{"compound": "rhombohedral germanium(II) selenide", "space_group": "#160", "system": "ultrathin sheet, number of layers: 1", "method": "hybrid DFT (HSE06)", "remark": "doubtful", "electron affinity [eV]": 3.59, "lab value": "GeSe (Pnma): electron affinity 4.27 eV (ionisation energy less the band gap)"}
{"compound": "W2Mo2S5Se3", "space_group": "Cm", "system": "sheet, 1 layer", "method": "DFT (LDA)", "remark": "doubtful", "electron affinity [eV]": 3.93}
{"compound": "dibarium silicide (111) surface", "space_group": "#225", "system": "18.5-Å-thick slab", "method": "hybrid DFT (HSE06)", "remark": "doubtful: the step to a band edge, which was taken from another method's bands, may not hold here", "electron affinity [eV]": 1.60}
{"compound": "ZnHgMg₂Se₄ (010) surface", "space_group": "#8", "system": "10.5-Å-thick slab", "method": "DFT (PBEsol)", "electron affinity [eV]": 4.23}